We ran GGA-PBE on tetragonal Er$_2$Ni$_2$Sn intermetallic (P4/mbm) and found that its ΔE$_f$ is -0.61 eV/atom.

When InLiSe (C2/m) (at 4 GPa) is calculated with r²SCAN, the mean density of states in a window of roughly ±0.4 eV centred on E$_F$ is 0.134 states/eV per atom.

When cubic B4 P1 Sb3 (P-43m) is calculated with r²SCAN, the ΔE$_f$ is 0.21 eV/atom.

We ran GGA-PBE on rhombohedral BaTiO$_3$ (R3m) (at 12 GPa) and found that its volume is 12.3 A^3/atom. In experiments on BaTiO3 (R3m) at ambient pressure, the volume is 12.84 Å³/atom (diffraction).

When aleksite (PbBi$_2$S$_2$Te$_2$) is calculated with r2SCAN+rVV10+SOC, the computed band gap is 0.18 eV.

We ran LDA on a sheet of Re2S3Se (remark: doubtful) and found that its vacuum work function is 4.53 eV.

When cubic KAlO$_2$ (at the lattice parameters of RbAlO$_2$) is calculated with GGA-PBEsol, the mean nearest-neighbor separation is 2.141 Å and the average distance from the K site to its 20 nearest neighbors is 3.396 Å.

When tetragonal C2 Co5 Si1 (I4/mcm) is calculated with GGA-PBE, the magnetization M is 0.05 μB per atom.

We ran SevenNet-l3i5 (machine-learned potential) on orthorhombic WCoPtNi intermetallic (Pmmm) and found that its volume is 13.2 A^3/atom.

We ran GGA-PBEsol on TiSn3O8 (Immm) (-4.5% uniaxial strain along [100]) and found that its computed band gap is 1.86 eV.

We ran MACE-MPA-0+D3(BJ) (machine-learned potential) on an atomically thin sheet of gallium selenide (GaSe) (biaxial in-plane strain ε = -1.2%) and found that its ΔE vs. the undeformed cell is 2.789 meV/atom and its mean in-plane 2D stress (positive = tensile) is -1.260 N/m.

When tetragonal cobalt nickel silicide (Co$_2$NiSi$_6$) (I4/mmm) ((001) in-plane biaxial strain of -1%) is calculated with GGA-PBEsol, the unit-cell parameter a is 3.728 Å, the c is 16.18 Å, the density is 5.097 g/cm³, the mean nearest-neighbor separation is 2.287 Å, the minimum first-shell coordination distance d$_{min}$ of Ni is 2.320 Å and the maximum distance from Ni to its first-shell neighbors is 2.320 Å.

We ran RPBE on monoclinic TaWMo$_2$ intermetallic (P2/m) ((001) in-plane biaxial strain of -2%) and found that its volume is 16.4 A^3/atom.

When monoclinic Ge1 Si3 Zr4 (P2/m) is calculated with PET-OMat-S (machine-learned potential), the ΔE$_f$ is -0.58 eV/atom.

We ran GGA-PBEsol on tetragonal barium aluminum tantalum oxide (Ba$_2$AlTaO$_6$) (P4/mmm) (sheared by +5.4% between the [100] and [001] axes) and found that its ΔE vs. the undeformed cell is 15.05 meV/atom and its shear stress is 6.997 GPa.

When cubic cobalt indium nitride (Co$_3$InN) (Pm-3m) is calculated with WC, the mean density of states in a window of roughly ±0.2 eV centred on E$_F$ is 0.638 states/eV per atom, the spin polarization near the Fermi level is -29.07 % and the highest spin moment of any atom is 0.861 μ_B.